crystal & symmetry & functional & volume [Å³/atom] & lab value \\
\hline
trirutile cobalt(II) tantalate & - & PBE0 & 11.4 & volume 11.43 Å³/atom (diffraction) \\
β-manganese monosulfide & #216 & r2SCAN+D3 & 20.9 & volume 21.95 Å³/atom (diffraction) \\
NaCl-type potassium iodide & - & DFT-r2SCAN & 44.5 & volume 43.78 Å³/atom (diffraction) \\
rhenium monosilicide (ReSi) & #198 & RPBE & 14.0 & volume 13.61 Å³/atom (diffraction) \\
C40 tantalum disilicide & #181 & vdW-DF2 & 15.5 & volume 14.47 Å³/atom (diffraction) \\
alpha-manganese monoarsenide & #194 & B3LYP & 19.4 & MnAs (Pnma): volume 16.73 Å³/atom (diffraction) \\
LiCa$_{3}$OsO$_{6}$ & #167 & DFT-r2SCAN & 12.1 & volume 12.17 Å³/atom (290 K, diffraction) \\
CeAl2 & Fd-3m & RPBE & 21.5 & volume 21.74 Å³/atom (diffraction) \\